Computed values

* Sn2GeSSe5, substitutional antimony on the tin site (next to 2 S and 4 Se) in a sheet, 1 in every 6 substituted: DFT (r2SCAN) cell length a 3.742 angstrom, b 19.41 angstrom, thickness between the outermost atoms 3.244 angstrom, average of the 6 shortest interatomic distances from the doping site 2.688 angstrom, per-atom area change ΔA/A0 0.154 %
* Cs2KGaCl6 (space group F-43m): WC (remark: doubtful) hole conductivity effective mass (directional harmonic mean) 3.323 m_e
* ZrTiSi2O8 (space group P3): rigid-ion Morse (force field) cell volume per atom 20.0 Å^3/atom
* Ba2ScTaO6 (space group P4/mmm), neutral Ba vacancy, 30-atom cell: DFT (PBE) theoretical max. energy gap near EF 1.759 eV, theoretical occupied-unoccupied gap 0.000 eV [experimental value: undoped Ba2ScTaO6 (Fm-3m): band gap = 4.66 eV (powder, diffuse reflectance)]
* CdCl2-type CoCl2, isolated sheet, 3 layers thick: hybrid DFT (HSE06) (remark: doubtful: the differences between the cells may be largely numerical noise or rounding) theoretical energy band gap 3.97 eV [experimental value: CoCl2 (R-3m): band gap = 3.9 eV (film, 1 layer, scanning tunnelling spectroscopy at low temperature)]
* Ni (space group Fm-3m), (001) surface, 5.3 Å film: DFT (PBE) magnetic moment 0.72 μB per atom
* Sr2HgBi2 (space group Ibam): MACE-MPA-0 (machine-learned potential) bulk modulus K 31 GPa
* CuAuSn (space group I4/mmm), (001) slab, 19.2 Å slab: DFT (r2SCAN) (remark: doubtful: it includes the strain energy of another functional's geometry) surface energy γ 0.75 J/m2